First-principles data

Formula & Space group & Case & measured & Functional & Computed direct band gap [eV] \\
\hline
NbYO$_4$ & No. 115 & on the lattice of ScNbO4 & unstrained NbYO4 (C2/c): band gap = 4.1 eV (powder, absorption edge and luminescence excitation) & GW (G0W0 from PBEsol) & 3.431 \\
Al5InAs6 & P31m & - & - & r2SCAN & 2.011 \\
defect chalcopyrite CdAl2Se4 & I-4 & +1.6% biaxial strain in the (001) plane & unstrained CdAl2Se4 (I-4): band gap = 3.07 eV (single crystal, 85 K, transmittance and reflectance) & PBE0@PBE & 3.631 \\
TaLaO$_4$ & No. 115 & - & - & GW (G0W0 from PBE) & 3.855 \\
InSc$_2$YN$_4$ & No. 10 & - & - & PBEsol & 0.705 \\
fluorite-type MgF$_2$ & No. 225 & - & MgF2 (P42/mnm): band gap = 12.4 eV (reflectance) & r2SCAN & 8.027 \\
HfTiZr2O8 & P-42m & - & - & GW (G0W0 from PBE) & 5.197 \\
AlGa$_3$As$_3$Sb & No. 8 & +1.6% uniaxial strain along [001] & - & HSE06@PBE & 0.919 \\